Computed values

| Compound | Symmetry | Case | Functional | Remark | Result | observed |
|---|---|---|---|---|---|---|
| USSe | No. 62 | - | mBEEF | - | total magnetic moment per atom 0.7 Bohr magnetons per atom | saturation moment per atom 0.5 μB (magnetisation) |
| chalcopyrite CuBS2 | - | Ni incorporated on the Cu sublattice, substitution level 1/8 | DFT (r2SCAN) | - | calculated largest spacing between adjacent energy levels near the Fermi level 0.814 eV; calculated energy of the lowest unoccupied state relative to the highest occupied state 0.814 eV | undoped CuBS2 (I-42d): band gap 3.61 eV (powder, UV-Vis diffuse reflectance) |
| Pt7Cu | No. 225 | - | PBEsol+SOC | - | N(E) within ~0.4 eV of E_F 1.106 states/eV per atom | - |
| Ti7Al | Fm-3m | neutral Al-on-Ti antisite (next to 2 Al and 10 Ti), 32-atom cell | TM | - | N(E) within ~0.4 eV of E_F 1.414 states/eV per atom | - |
| BaSr2AlO4F | No. 140 | Cd incorporated on the Sr sublattice, substitution level 1/8 | DD-r2SCANH | - | calculated largest spacing between adjacent energy levels near the Fermi level 6.357 eV; calculated energy of the lowest unoccupied state relative to the highest occupied state 6.357 eV | - |
| (100)-oriented Rb5ClI4 surface | No. 71 | 10.0 Å thick | rMS-RPBEl | doubtful: it includes the strain energy of another functional's geometry | surface energy per unit area 0.1 J m⁻² | - |
| Sr3HfAl2O9 | P-3m1 | - | MACE-MPA-0 (machine-learned potential) | - | compression modulus 153 GPa | - |
| TiIrGe | No. 190 | - | SCAN+rVV10 | - | N(E) within ~0.4 eV of E_F 0.374 states/eV per atom | - |